- Al5P3As2 (I-4m2): GFN1-xTB (tight binding) shear modulus (Hill average) 34.37 GPa, Young's modulus (Hill average) 88.42 GPa, elastic constant C11 122.8 GPa, elastic constant C12 30.64 GPa, elastic constant C13 53.84 GPa, elastic constant C33 97.83 GPa
- TiIrCo2 (P4/mmm): MACE-MPA-0 (machine-learned potential) shear modulus (Hill average) 100.2 GPa, Young's modulus (Hill average) 258.9 GPa, elastic constant C11 343.4 GPa, elastic constant C12 193.4 GPa, elastic constant C13 166.3 GPa, elastic constant C33 213.1 GPa
- 2H-SiGe: DFT-LDA shear modulus (Hill average) 62.03 GPa, Young's modulus (Hill average) 150.0 GPa, elastic constant C11 179.4 GPa, elastic constant C12 46.63 GPa, elastic constant C13 29.29 GPa
- RhSc (Pm3̄m), fixed YRh cell: PET-OMat-S (machine-learned potential) shear modulus (Hill average) 33.96 GPa, Young's modulus (Hill average) 85.51 GPa, elastic constant C11 134.7 GPa, elastic constant C12 21.35 GPa, elastic constant C44 23.79 GPa, Poisson's ratio (Hill average) 0.259
- Pt3PdGe2Si2 (Pm): MACE-MPA-0 (machine-learned potential) shear modulus (Hill average) 53.54 GPa, Young's modulus (Hill average) 144.3 GPa
- Ga3P2As (I-4m2), on the lattice of In3P2As: MACE-MPA-0 (machine-learned potential) shear modulus (Hill average) 28.39 GPa, Young's modulus (Hill average) 55.53 GPa, elastic constant C11 56.97 GPa, elastic constant C12 -7.68 GPa, elastic constant C13 3.00 GPa, elastic constant C33 49.12 GPa
- ZrHfGe₂O₈ (I4̄): MACE-MPA-0+D3(BJ) (machine-learned potential) shear modulus (Hill average) 94.47 GPa, Young's modulus (Hill average) 247.9 GPa, elastic constant C11 400.1 GPa, elastic constant C12 152.7 GPa, elastic constant C13 141.4 GPa, elastic constant C33 318.6 GPa
- Nb₂HfCN₂ (P3m1): MACE-MPA-0 (machine-learned potential) shear modulus (Hill average) 125.4 GPa, Young's modulus (Hill average) 331.7 GPa, elastic constant C11 465.2 GPa, elastic constant C12 214.6 GPa, elastic constant C13 249.9 GPa, elastic constant C33 439.8 GPa
- rock-salt ZrN (Fm-3m): MACE-MPA-0 (machine-learned potential) shear modulus (Hill average) 127.1 GPa, Young's modulus (Hill average) 326.0 GPa, elastic constant C11 482.8 GPa, elastic constant C12 133.6 GPa, elastic constant C44 102.5 GPa [observed: shear modulus 160 GPa, Young's modulus 495 GPa (fcc), C11 471 GPa (295 K, neutron scattering), C12 88 GPa (rock salt), C44 138 GPa (295 K, neutron scattering)]
- In5GaAs6 (P31m): GGA-PBEsol shear modulus (Hill average) 27.32 GPa, Young's modulus (Hill average) 70.71 GPa, elastic constant C11 96.48 GPa, elastic constant C12 42.49 GPa, elastic constant C13 30.99 GPa, elastic constant C33 113.7 GPa
- Sn₃CdS₄ (R3̄m): PET-MAD-S 1.6 (machine-learned potential) shear modulus (Hill average) 23.09 GPa, Young's modulus (Hill average) 61.44 GPa, elastic constant C11 84.77 GPa, elastic constant C12 46.28 GPa, elastic constant C13 48.64 GPa, elastic constant C33 87.96 GPa
- Ni₂HfSrSb₂ (R3m): SevenNet-0 (machine-learned potential) shear modulus (Hill average) 26.87 GPa, Young's modulus (Hill average) 71.41 GPa, elastic constant C11 120.5 GPa, elastic constant C12 62.07 GPa, elastic constant C13 48.35 GPa, elastic constant C33 83.73 GPa